Computed values

Ag2CdSiS4 [Pmn2_1], Cd vacancy by HSE06 (remark: further charges may be stable) -> transition level above valence band (+2/0) 0.00 eV, transition level below conduction band (+2/0) 2.20 eV, transition level above valence band (0/-1) 0.55 eV, transition level below conduction band (0/-1) 1.65 eV, transition level above valence band (-1/-2) 0.61 eV, transition level below conduction band (-1/-2) 1.59 eV
B2CS [I-42d], F on S's site, in the growth that favours it most by r2SCAN with HSE06 band edges -> formation energy with Fermi level in mid gap 2.18 eV
NaSmSe2 [R-3m], As-for-Se substitution by HSE06 (remark: 4f levels left out) -> transition level above valence band (0/-1) 0.94 eV, transition level below conduction band (0/-1) 1.60 eV
Ba13Sn8Si6As22 [I-42m], In-for-Sn substitution by r2SCAN+rVV10 with HSE06 band edges (remark: further charges may be stable) -> zero phonon line (electron capture at charge 0) 0.74 eV, relaxation energy (electron capture at charge 0) 0.25 eV, mean phonon energy (electron capture at charge 0) 18 meV, lower bound on the Huang Rhys factor (electron capture at charge 0) 14.0, classical barrier to nonradiative capture (electron capture at charge 0) 0.24 eV, emission peak if radiative (electron capture at charge 0) 0.49 eV
Pu2C3-type Y2C3, isolated Cu solute atom by r2SCAN (remark: it replaces C) -> heat of solution at saturation 1.78 eV, change of volume 8.0 Å³ per solute atom, strongest binding with a neighbouring vacancy 2.13 eV
rock-salt VN [Fm-3m], (311) surface, terminated by a half-occupied layer of N, with V beneath by r2SCAN -> surface energy 1.86 J/m²
BaGaAlTe4 [P4/nbm], (100) surface, terminated by 2 Te, with BaGaAl beneath by r2SCAN+rVV10 -> surface energy 0.33 J/m²
CsFeCl4 [Pnma], (001) surface, Cl-terminated, with Cl and CsCl2 beneath, from the bulk band edges by HSE06 -> ionization potential 8.50 eV
SrP2 [P2_1/c], N-for-P substitution, 4e position (0.29, 0.63, 0.93), grown under conditions most conducive to this defect by r2SCAN with HSE06 band edges -> formation energy with Fermi level in mid gap 1.56 eV
Cu2MgO4 [I4_1/a], Cu_Mg + Mg_Cu antisite pair, charge: 0 by r2SCAN -> energy to exchange two nearby atoms 2.93 eV
cuprite-type Ag2O, (111) surface, O-terminated, with 4 Ag beneath, from the bulk band edges by r2SCAN -> electron affinity 4.91 eV
GdAl2Si2 [P-3m1] by r2SCAN -> volume 20.3 Å³ per atom [experiment: volume = 20.26 Å³/atom (diffraction)]
CrxTi1−xB2 (x = 0.75) [P6/mmm], random mixed crystal by r2SCAN -> mean nearest neighbour distances (Cr–B) 2.32 Å, mean nearest neighbour distances (Ti–B) 2.33 Å
K2MnP2S6 [P21/c], (011) surface, ending in KS2 over K by r2SCAN+rVV10 -> moment within spheres of topmost atoms (Mn) 4.37 μB
Ba6TeSe2S3 [C2/m], (100) surface, Ba-terminated, with BaSeS beneath, from the bulk band edges by HSE06 -> ionization potential 4.40 eV
MoO(SO4) [P-1], (01-1) surface, ending in S over O by r2SCAN+U -> calculated gap at face 1.02 eV